formula  symmetry  case  method  remark  result  expt.
tetragonal cesium hydrosulfide  I4/m, No. 87  (101) slab, 18.0 Å thick  r²SCAN  -  surface energy σ 0.2 J/m²  -
cubic tellurium  Pm3̄m, No. 221  (110) slab, 8.9 Å thick  WC  doubtful  vacuum work function 4.8 eV  Te (P3121): work function = 4.95 eV
Ti2CoCu3Al2  Pm  Zn substituting for Al (5-fold site), 1 in 8  GGA-PBEsol  -  DOS near EF (about ±0.4 eV) 0.700 states/eV per atom  -
Sr2Ag4SnGe3  C222  Pb substituting for Ag (site 1 of 3), 1 in 12  r²SCAN+rVV10+SOC  doubtful: it includes the strain energy of another functional's geometry  substitution energy 0.1 eV  -
monoclinic Sn₃RhCa₃  C2/m, No. 12  -  GGA-PBEsol  -  E_form -0.7 eV per atom  -
orthorhombic InMg₅  Cmmm, No. 65  neutral Mg vacancy (site 3 of 3), 36-atom host supercell  HSE06  -  DOS near EF (about ±0.4 eV) 0.393 states/eV per atom  -
monoclinic IrFr₄O₄  C2/m, No. 12  neutral Fr vacancy (6-fold site), 36-atom host supercell  PBE0  not the ground state; doubtful  calculated max. energy gap near EF 1.719 eV; total magnetization of the cell 11 μ_B  -
B2 CoGa  Pm-3m  Re substituting for Co, 1 in 16  r²SCAN  -  substitution energy 1.1 eV  -
Ca2MgZnBi4  I-4m2  neutral O interstitial, 32-atom cell, from the pure elements  r²SCAN  -  formation energy E_f -3.0 eV  -
γ-trititanium pentoxide  -  Cr-for-Ti substitution (site 2 of 2), 1 of 12 replaced  HSE06  -  total magnetization of the cell 0.000 μ_B; largest local magnetic moment (spin contribution) 2.569 μ_B  -
tetragonal Al₄NiPt₃Sr₂  P4̄m2, No. 115  neutral Al vacancy (site 1 of 3), 30-atom host supercell  r²SCAN  -  mean outward NN displacement Δr around the defect 0.080 Å; largest host-atom relaxation distance 0.094 Å  -
orthorhombic GaIn₂Sc₂N₅  Immm, No. 71  (010) slab, 6.8 Å thick  r²SCAN+rVV10  -  electron affinity χ 3.3 eV  -